Calculated properties

When Sn2Ru (I4/mcm, no. 140) is calculated with optB88-vdW, the V/N is 21 Å³ per atom. Measurements on it find a volume of 19.37 Å³/atom (diffraction). We ran DFT-PBEsol on BaPdTe (F-43m) and found that its V/N is 29 Å³ per atom. We ran Stillinger-Weber (force field) on Hg2Zn2Se3Te (Cm) and found that its V/N is 27 Å³ per atom. When KBaV2O6 (Fm-3m) is calculated with DFT-PBEsol, the V/N is 11 Å³ per atom. We ran DFT-HSE06 on InGa5As6 (P31m) (-3% uniaxial strain along [11-20]) and found that its V/N is 23 Å³ per atom. We ran Hartree-Fock on BiInO4 (Cmmm, no. 65) and found that its V/N is 13 Å³ per atom. We ran OFR2 on tetragonal Mo2N and found that its V/N is 12 Å³ per atom. In experiments on it, the volume is 11.76 Å³/atom (diffraction). We ran HISS on Ni4Nb (I4/m, no. 87) and found that its V/N is 12 Å³ per atom.